Q: What does r2SCAN give for Cu3AsSe4 (space group Pmn21)?
A: The shear modulus G is 28.0 GPa, the Young's modulus (Y) is 73.8 GPa, the transverse contraction ratio is 0.32, the mass density is 5.66 g/cc, the bulk modulus (K) is 67.9 GPa and the universal elastic anisotropy index is 0.30.
Experiment gives Cu3AsSe4 (I-42m) a shear modulus of 25.2 GPa (298 K, ultrasound) and a Young's modulus of 70 GPa (298 K). Experiment gives Cu3AsSe4 (sphalerite) a density of 5.61 g/cm³ (experimental).

Task: estimate the r2SCAN result for orthorhombic manganese germanium nitride.
Answer: shear modulus G 75.9 GPa, Young's modulus (Y) 198 GPa, transverse contraction ratio 0.30, mass density 5.46 g/cc, bulk modulus (K) 167 GPa and universal elastic anisotropy index 0.10
In the lab, MnGeN2 (Pna21) shows a density of 5.15 g/cm³ (MgGeN2 type, orthorhombic, hydrostatic displacement in CCl4).

Task: estimate the r2SCAN+rVV10 result for SrCoP (space group P4/nmm).
Answer: shear modulus G 30.1 GPa, Young's modulus (Y) 73.2 GPa, transverse contraction ratio 0.22, mass density 4.54 g/cc, bulk modulus (K) 40.0 GPa and universal elastic anisotropy index 2.4

Task: estimate the r2SCAN result for CaYZn2Al2 (space group P-3m1).
Answer: shear modulus G 44.8 GPa, Young's modulus (Y) 106 GPa, transverse contraction ratio 0.19, mass density 4.04 g/cc, bulk modulus (K) 53.8 GPa and universal elastic anisotropy index 0.77

Q: What does r2SCAN give for Sr4MgZn3 (space group P4/mmm)?
A: The shear modulus G is 16.4 GPa, the Young's modulus (Y) is 40.5 GPa, the transverse contraction ratio is 0.23, the mass density is 3.81 g/cc, the bulk modulus (K) is 25.0 GPa and the universal elastic anisotropy index is 0.28.

Task: estimate the r2SCAN+rVV10 result for Zn2P2S6 (space group C2/m).
Answer: shear modulus G 20.8 GPa, Young's modulus (Y) 52.4 GPa, transverse contraction ratio 0.26, mass density 3.23 g/cc, bulk modulus (K) 27.9 GPa and universal elastic anisotropy index 5.4
Measurements on it find a density of 3.207 g/cm³ (monoclinic, calculated from X-ray cell).

Task: estimate the r2SCAN+rVV10 result for C8H7BrO (space group #9).
Answer: shear modulus G 4.6 GPa, Young's modulus (Y) 12.2 GPa, transverse contraction ratio 0.33, mass density 1.85 g/cc, bulk modulus (K) 11.5 GPa and universal elastic anisotropy index 2.9

Q: What does r2SCAN give for Al2FeMn (space group #139)?
A: The shear modulus G is 69.9 GPa, the Young's modulus (Y) is 175 GPa, the transverse contraction ratio is 0.25, the mass density is 5.11 g/cc, the bulk modulus (K) is 119 GPa and the universal elastic anisotropy index is 3.0.

Task: estimate the r2SCAN result for Sr3B2N4 (space group #221).
Answer: shear modulus G 37.6 GPa, Young's modulus (Y) 97.0 GPa, transverse contraction ratio 0.29, mass density 3.81 g/cc, bulk modulus (K) 77.2 GPa and universal elastic anisotropy index 1.2
Experimentally, Sr3B2N4 (α, cubic, Im-3m) has a density of 3.8 g/cm³ (calculated from X-ray cell).

Q: What does r2SCAN give for Cu2ScYSi2 (space group #164)?
A: The shear modulus G is 66.1 GPa, the Young's modulus (Y) is 164 GPa, the transverse contraction ratio is 0.24, the mass density is 5.12 g/cc, the bulk modulus (K) is 98.4 GPa and the universal elastic anisotropy index is 0.85.

Task: estimate the r2SCAN result for Ni3CoLa2Ge4 (space group #115).
Answer: shear modulus G 59.7 GPa, Young's modulus (Y) 153 GPa, transverse contraction ratio 0.28, mass density 7.79 g/cc, bulk modulus (K) 116 GPa and universal elastic anisotropy index 0.50

Q: What does r2SCAN give for Sr3Mg7Ge4 (space group C2/m)?
A: The shear modulus G is 35.9 GPa, the Young's modulus (Y) is 85.1 GPa, the transverse contraction ratio is 0.19, the mass density is 3.55 g/cc, the bulk modulus (K) is 44.9 GPa and the universal elastic anisotropy index is 0.24.

Task: estimate the r2SCAN result for Ca2AgAuP2 (space group P-6m2).
Answer: shear modulus G 38.5 GPa, Young's modulus (Y) 98.2 GPa, transverse contraction ratio 0.28, mass density 5.94 g/cc, bulk modulus (K) 67.4 GPa and universal elastic anisotropy index 0.49

Q: What does r2SCAN give for NiLaN (space group #131)?
A: The shear modulus G is 47.0 GPa, the Young's modulus (Y) is 126 GPa, the transverse contraction ratio is 0.34, the mass density is 7.12 g/cc, the bulk modulus (K) is 132 GPa and the universal elastic anisotropy index is 0.81.

Task: estimate the r2SCAN result for LaBiV2O8 (space group I-4m2).
Answer: shear modulus G 34.5 GPa, Young's modulus (Y) 94.4 GPa, transverse contraction ratio 0.37, mass density 5.41 g/cc, bulk modulus (K) 114 GPa and universal elastic anisotropy index 5.0

Q: What does r2SCAN+rVV10 give for In2TeS4 (space group #87)?
A: The shear modulus G is 18.4 GPa, the Young's modulus (Y) is 44.9 GPa, the transverse contraction ratio is 0.22, the mass density is 4.51 g/cc, the bulk modulus (K) is 25.4 GPa and the universal elastic anisotropy index is 1.3.

Task: estimate the r2SCAN+rVV10 result for defect chalcopyrite cadmium gallium selenide (space group #82).
Answer: shear modulus G 21.5 GPa, Young's modulus (Y) 54.8 GPa, transverse contraction ratio 0.28, mass density 5.28 g/cc, bulk modulus (K) 41.0 GPa and universal elastic anisotropy index 1.2
Experimentally, CdGa2Se4 (I-4) has a density of 5.32 g/cm³ (defect chalcopyrite) and a bulk modulus of 41.5 GPa (experimental value quoted from Grzechnik et al.).

Q: What does r2SCAN give for GaRhCoSc (space group #216)?
A: The shear modulus G is 73.9 GPa, the Young's modulus (Y) is 190 GPa, the transverse contraction ratio is 0.28, the mass density is 8.12 g/cc, the bulk modulus (K) is 144 GPa and the universal elastic anisotropy index is 0.25.

Q: What does r2SCAN give for SnAlZn2Sr (space group #107)?
A: The shear modulus G is 29.5 GPa, the Young's modulus (Y) is 75.1 GPa, the transverse contraction ratio is 0.27, the mass density is 5.37 g/cc, the bulk modulus (K) is 54.8 GPa and the universal elastic anisotropy index is 0.13.

Q: What does r2SCAN give for Pt4Si (space group #129)?
A: The shear modulus G is 72.2 GPa, the Young's modulus (Y) is 197 GPa, the transverse contraction ratio is 0.36, the mass density is 17.5 g/cc, the bulk modulus (K) is 242 GPa and the universal elastic anisotropy index is 0.66.

Task: estimate the r2SCAN result for GaMg2PN4 (space group #31).
Answer: shear modulus G 90.4 GPa, Young's modulus (Y) 231 GPa, transverse contraction ratio 0.27, mass density 3.88 g/cc, bulk modulus (K) 171 GPa and universal elastic anisotropy index 0.42

Task: estimate the r2SCAN+rVV10 result for ZrY2K2Se6 (space group #12).
Answer: shear modulus G 22.4 GPa, Young's modulus (Y) 55.4 GPa, transverse contraction ratio 0.23, mass density 4.17 g/cc, bulk modulus (K) 33.2 GPa and universal elastic anisotropy index 0.91

Q: What does r2SCAN+U+rVV10 give for TiKBr3 (space group #1)?
A: The shear modulus G is 7.3 GPa, the Young's modulus (Y) is 18.9 GPa, the transverse contraction ratio is 0.30, the mass density is 3.59 g/cc, the bulk modulus (K) is 15.7 GPa and the universal elastic anisotropy index is 0.09.

Task: estimate the r2SCAN result for chalcopyrite AgAlS2 (space group I-42d).
Answer: shear modulus G 20.5 GPa, Young's modulus (Y) 56.1 GPa, transverse contraction ratio 0.37, mass density 3.89 g/cc, bulk modulus (K) 70.1 GPa and universal elastic anisotropy index 0.65
Experiment gives it a density of 3.94 g/cm³ (chalcopyrite).

Task: estimate the r2SCAN result for InAgCuLa (space group #216).
Answer: shear modulus G 18.2 GPa, Young's modulus (Y) 50.5 GPa, transverse contraction ratio 0.39, mass density 8.09 g/cc, bulk modulus (K) 75.3 GPa and universal elastic anisotropy index 0.59

Q: What does r2SCAN+rVV10 give for Bi2Te3 (space group R3m)?
A: The shear modulus G is 15.6 GPa, the Young's modulus (Y) is 39.7 GPa, the transverse contraction ratio is 0.27, the mass density is 7.50 g/cc, the bulk modulus (K) is 27.8 GPa and the universal elastic anisotropy index is 0.38.
In the lab, Bi2Te3 (R-3m) shows a shear modulus of 18 GPa (polycrystal, 300 K, resonant ultrasound), a Young's modulus of 32.4 GPa (single crystal, bulk, nanoindentation) and a bulk modulus of 28.1 GPa (powder, equation-of-state fit below 3.2 GPa). In the lab, Bi2Te3 (trigonal, R-3m) shows a density of 7.86 g/cm³.

Q: What does r2SCAN give for CrCo3As4 (space group Pm)?
A: The shear modulus G is 71.8 GPa, the Young's modulus (Y) is 179 GPa, the transverse contraction ratio is 0.24, the mass density is 7.76 g/cc, the bulk modulus (K) is 113 GPa and the universal elastic anisotropy index is 0.57.

Task: estimate the r2SCAN+U+rVV10 result for Fe2Cs6O5 (space group #8).
Answer: shear modulus G 9.9 GPa, Young's modulus (Y) 27.0 GPa, transverse contraction ratio 0.36, mass density 5.03 g/cc, bulk modulus (K) 32.0 GPa and universal elastic anisotropy index 3.4

Task: estimate the r2SCAN result for ScHfC (space group Pmmn).
Answer: shear modulus G 78.4 GPa, Young's modulus (Y) 192 GPa, transverse contraction ratio 0.23, mass density 7.71 g/cc, bulk modulus (K) 113 GPa and universal elastic anisotropy index 1.2

Task: estimate the r2SCAN result for Sr5Si7 (space group #189).
Answer: shear modulus G 31.0 GPa, Young's modulus (Y) 78.0 GPa, transverse contraction ratio 0.26, mass density 3.45 g/cc, bulk modulus (K) 53.3 GPa and universal elastic anisotropy index 0.26

Task: estimate the r2SCAN+U result for MgCr3(SO4)6 (space group R3).
Answer: shear modulus G 42.3 GPa, Young's modulus (Y) 101 GPa, transverse contraction ratio 0.20, mass density 2.96 g/cc, bulk modulus (K) 55.4 GPa and universal elastic anisotropy index 0.41

Q: What does r2SCAN give for Au5Zn3 (space group Cmmm)?
A: The shear modulus G is 25.8 GPa, the Young's modulus (Y) is 72.9 GPa, the transverse contraction ratio is 0.41, the mass density is 15.1 g/cc, the bulk modulus (K) is 137 GPa and the universal elastic anisotropy index is 1.5.